{"compound": "CoNi2Si6", "space_group": "Cmcm", "method": "PBEsol", "total magnetic moment per atom [μB/atom]": 0.00}
{"compound": "chalcopyrite CdSiAs2", "space_group": "I-42d", "method": "HSE06", "atomic volume [Å3/atom]": 24.0}
{"compound": "NiHf2S4", "space_group": "Fd-3m", "method": "Boltzmann transport at a constant relaxation time (r²SCAN's bands fitted to HSE06's, with spin-orbit coupling)", "n-type Seebeck coefficient S (CRTA, n = 10²⁰ cm⁻³, T = 300 K) [μV/K]": -85, "hole conductivity effective mass m*c (p = 10²⁰ cm⁻³, T = 300 K) [m_e]": 0.41, "Seebeck coefficient at 300 K and a hole concentration of 10²⁰ cm⁻³ in the constant relaxation time approximation [μV/K]": 115, "n-type PF_best/PF_worst at 300 K and the optimal doping for the best axis": 1.0, "peak σS² along the most favourable axis relative to σS² along the least favourable axis at equal p-type doping (300 K)": 1.0, "complexity factor (n-type, 10²⁰ carriers/cm³, 300 K)": 8.2}
{"compound": "Co3Mn3Ge2Te4", "space_group": "P-6m2", "method": "PBEsol", "bulk modulus [GPa]": 57}
{"compound": "titanium nitride iodide (TiNI)", "space_group": "P4/nmm", "method": "r²SCAN+rVV10", "atomic volume [Å3/atom]": 23.2, "measured": "TiNI (Pmmn): volume = 20.68 Å³/atom (diffraction)"}
{"compound": "Ga2ScCu3O6", "space_group": "C2/m", "method": "r²SCAN+U", "crystallographic density Dx [g/cm³]": 5.66, "energy relative to competing phases [meV atom⁻¹]": 28}
{"compound": "Au2Li (01-12)", "space_group": "R-3m", "method": "r²SCAN+rVV10", "specific surface energy [J m-2]": 1.02}
{"compound": "SmNiBN", "space_group": "P4/nmm", "system": "(111) surface, no spin", "method": "r²SCAN", "WF [eV]": 2.93}